Calculated properties

Calculations on NaMnO2 (sodium manganese oxide) [P-1] (-1.2% isotropic strain within the (001) plane) with DFT-PBEsol yield a volume of 10.6 Å³/atom. As measured, unstrained NaMnO2 (C2/m) has a volume of 10.70 Å³/atom (diffraction).
With DFT-PBE, we obtain for C2 Si1 Zr1 [P3m1] (-1% isotropic strain within the (0001) plane) a volume of 13.3 Å³/atom.
With DFT-PBEsol, we obtain for NbTa3 [P4/mmm] a volume of 17.6 Å³/atom.
With PBE+D3(BJ), we obtain for Ge1 N2 Zn1 [P-6m2] (pressure: 3 GPa) a volume of 12.4 Å³/atom. In the lab, Ge1 N2 Zn1 (Pna21) at ambient pressure shows a volume of 11.40 Å³/atom (diffraction).
With DFT-PBE, we obtain for TaWTiN3 [Cm] a volume of 10.3 Å³/atom.
Calculations on WMoN2 [P-3m1] (-0.5% biaxial strain in the (0001) plane) with DFT-PBE yield a volume of 10.1 Å³/atom.
Calculations on InAlGa2S6 (indium aluminum gallium sulfide) [Cm] with DFT (LDA) yield a volume of 19.5 Å³/atom.
Calculations on the Mg-In compound MgIn3 [P4/mmm] (relaxed from Cmmm) with DFT-PBE yield a volume of 25.7 Å³/atom.
Calculations on Ga2 In2 Se1 Te3 [Fmm2] (pressure: 3 GPa) with DFT-PBE yield a volume of 27.2 Å³/atom.
With DFT-PBEsol, we obtain for Pb5 Se1 Te4 [I4/mmm] a volume of 32.4 Å³/atom.
Calculations on ThAu2Ge2 (thorium gold germanide) [P4/nmm] with DFT-PBEsol yield a volume of 20.1 Å³/atom.
Calculations on the Ta-V-Re compound TaVRe [Imma] (under uniaxial strain of +2% in the [001] direction) with PET-MAD-S 1.6 (machine-learned potential) yield a volume of 15.7 Å³/atom.
With DFT-PBE, we obtain for the Pt-Cu-Al compound Pt2CuAl2 [P3m1] a volume of 16.1 Å³/atom.
Calculations on MgZnSn2O6 [Cm] with DFT-PBE yield a volume of 14.4 Å³/atom.
With rev-vdW-DF2, we obtain for O2 Si1 [Cc] (under uniaxial strain of -3.6% in the [010] direction) a volume of 14.0 Å³/atom. As measured, unstrained O2 Si1 (Cc) has a volume of 14.74 Å³/atom (diffraction).
Calculations on the Sc-Ta-Nb-Ag compound Sc2TaNbAg4 [Pmm2] with DFT-r2SCAN yield a volume of 18.3 Å³/atom.
Calculations on C1 N1 Ti2 [P4/mmm] (under uniaxial strain of +1.6% in the [100] direction) with revPBE yield a volume of 10.1 Å³/atom.
Calculations on Pb2FeCoO6 (lead iron cobalt oxide) [Fm-3m] (pressure: 12 GPa) with PET-OMat-S (machine-learned potential) yield a volume of 10.8 Å³/atom.
With DFT (LDA), we obtain for Pb2ScNbO6 (lead scandium niobium oxide) [Pmm2] a volume of 13.2 Å³/atom.
Calculations on HfSSe [P3m1] with PBE+D3(BJ) yield a volume of 22.9 Å³/atom.
With PBE+D3(BJ), we obtain for Cl1 F4 N1 Sn2 [Pmmm] a volume of 21.1 Å³/atom.
Calculations on marcasite-type FeSe2 [Pnnm] (-1% biaxial strain in the (010) plane) with DFT-PBE yield a volume of 16.4 Å³/atom. Experimentally, unstrained FeSe2 (Pnnm) has a volume of 16.58 Å³/atom (diffraction).
Calculations on B2 RhFe [Pm-3m] with DFT-PBEsol yield a volume of 13.0 Å³/atom. When it is measured, the volume is 13.41 Å³/atom (diffraction).
Calculations on Cd2 Se1 Te1 [R3m] with r2SCAN+D4 yield a volume of 31.7 Å³/atom.